Calculated properties

Crystal & Space group & Case & Method & Cell volume per atom [Å³/atom] & expt. \\
\hline
WTi$_3$ & R$\bar{3}$m & - & DFT (r2SCAN) & 16.4 & - \\
Hf$_3$SnO$_8$ & P$\bar{4}$m2 & at 4 GPa & DFT (PBEsol) & 10.8 & - \\
MgCo$_6$P$_4$ & P$\bar{6}$m2 & - & MACE-MPA-0 (machine-learned potential) & 11.3 & volume = 11.62 Å³/atom (diffraction) \\
In$_2$GaN$_3$ & Imm2 & - & MACE-MPA-0 (machine-learned potential) & 14.5 & - \\